Calculated properties

## NiCo7Fe8 (P4/mmm), P = 9 GPa
PBEsol results
remark: doubtful
total magnetic moment per atom: 1.65 Bohr magnetons per atom

## LuFe2Si2 (I4/mmm)
rev-vdW-DF2 results
N(E) within ~0.2 eV of EF: 0.920 states/eV per atom

## alpha-quartz SiO2, (0001) biaxial strain, ε = -3%
PBE results
cell volume per atom: 12.7 A^3/atom
experimental value: unstrained SiO2 (P3121): volume = 12.62 Å³/atom (diffraction)

## Ti2WHfO8 (Pmmm), (001) biaxial strain, ε = +0.8%
PBEsol results
cell volume per atom: 11.3 A^3/atom

## wurtzite CdSe (P63mc), +1.5% uniaxial strain along [11-20]
LDA results
energy difference ΔE with respect to the unstrained lattice: 0.774 meV atom⁻¹
σ (uniaxial, tension positive): 0.660 GPa

## Al2B3N3P2 (Cm)
PET-OMat-S (machine-learned potential) results
cell volume per atom: 10.2 A^3/atom

## Al7P4As3 (R3m)
GFN1-xTB (tight binding) results
elastic stiffness c44: 29.49 GPa
ν_VRH: 0.288
Vickers hardness (empirical model): 5.127 GPa
polycrystalline P-wave velocity: 6.195 km/s
polycrystalline shear wave velocity: 3.380 km/s
Debye temperature ΘD from the average sound velocity: 403.9 K

## VWSSe3 (P3m1)
PBE+D3(BJ) results
density: 7.386 g/cc
average distance from each atom to its closest neighbor: 2.464 angstrom
cell parameter a: 3.246 angstrom
lattice parameter c: 12.41 angstrom
average distance from the V site to its 6 nearest neighbors: 2.471 angstrom

## TiTaSiGe (Pmmm), -1% biaxial strain in the (010) plane
WC results
N(E) within ~0.2 eV of EF: 0.457 states/eV per atom
energy difference ΔE with respect to the unstrained lattice: 3.797 meV atom⁻¹
average in-plane stress (tensile positive): -4.137 GPa

## AgI (F-43m), started as I-4m2
PBEsol results
cell volume per atom: 33.5 A^3/atom
experimental value: volume = 34.31 Å³/atom (diffraction)

## ordered Ge0.25Si0.75 (P21/m), P = 4.5 GPa
WC results
lowest optical-branch frequency at the BZ center (negative for an imaginary mode): -27.77 1/cm

## CsCu2Br3 (Cmcm), -3.6% biaxial strain in the (001) plane
r2SCAN results
remark: doubtful: it relaxed to a cell whose proportions differ from the given one's by over 8%
energy difference ΔE with respect to the unstrained lattice: 0.964 meV atom⁻¹
average in-plane stress (tensile positive): 0.180 GPa

## Sn4AuIn4Ag (C2), (010) biaxial strain, ε = +2.4%
PBEsol results
cell volume per atom: 24.6 A^3/atom

## GaIn2P3 (P3m1), [0001] axis strained uniaxially by -0.75%
GLLB-SC results
CBM effective mass: 0.12 mₑ

## W
r2SCAN+rVV10 results
cell volume per atom: 15.9 A^3/atom
experimental value: volume = 15.85 Å³/atom (diffraction)

## Zr2HfBa3O9 (P4/mmm)
LDA results
remark: doubtful: it includes the strain energy of another functional's geometry
formation energy per atom: -3.82 eV atom⁻¹

## InGa3Al2P6 (P-4m2), -3% biaxial strain in the (110) plane
PBE0@PBE results
theoretical electronic band gap: 2.45 eV

## PbAg2GeTe4 (Ama2), (001) biaxial strain, ε = -0.8%
AM05 results
CBM effective mass: 0.35 mₑ

## ordered Hf0.5Zr0.5O2 (P-4m2), (001) biaxial strain, ε = +3.6%
PBE results
energy difference ΔE with respect to the unstrained lattice: 46.56 meV atom⁻¹
average in-plane stress (tensile positive): 17.37 GPa

## 2H-ZnSe
r2SCAN results
theoretical electronic band gap: 2.01 eV
experimental value: band gap = 2.8 eV (wurtzite)

## Ti3NiLa2O10 (I-4m2)
PBE results
N(E) within ~0.4 eV of EF: 0.155 states/eV per atom

## InHg (R-3m), (0001) biaxial strain, ε = -1.2%
r2SCAN results
theoretical electronic band gap: 0.00 eV
experimental value: unstrained InHg (R-3m): band gap = 0 eV (a metal, no gap)

## InAsNi2O6 (R3)
PBE results
CBM effective mass: 0.30 mₑ

## SnO (Pmn21)
rev-vdW-DF2 results
bulk modulus B: 19 GPa
experimental value: SnO (P4/nmm): bulk modulus = 35 GPa (powder, energy-dispersive X-ray diffraction under pressure)